Within mBEEF, beta-cristobalite SiO₂ (I4̄2d) (+2% uniaxial strain along [110]) is found to have a volume of 15.5 Å³/atom. Experimentally, unstrained SiO2 (P3221) has a volume of 12.56 Å³/atom (diffraction).

Al₅As₂Sb₃ (R3̄m) (-2% biaxial strain in the (11-20) plane) was studied in r²SCAN, where its volume equals 20.9 Å³/atom.

Within LDA, 4H-SnS₂ is found to have a volume of 21.6 Å³/atom.

C₆H₄ClNO₂ (P1) was studied in HSE06+D3(BJ), where its volume equals 11.2 Å³/atom. Experimentally, it has a volume of 11.08 Å³/atom (90 K, diffraction).

Within r²SCAN, HfTi₂N₂ (Immm) (at 5 GPa) is found to have a volume of 12.0 Å³/atom.

Ti₂Ge₅C₇ (R3m) (+1.2% biaxial strain in the (0001) plane) was studied in r2SCAN+D3(BJ)-ATM, where its volume equals 12.4 Å³/atom.

MgAgInSn (Cm) was studied in OFR2, where its volume equals 23.5 Å³/atom.

IrAl₂ (Fm3̄m) was studied in AM05+SOC, where its volume equals 16.6 Å³/atom.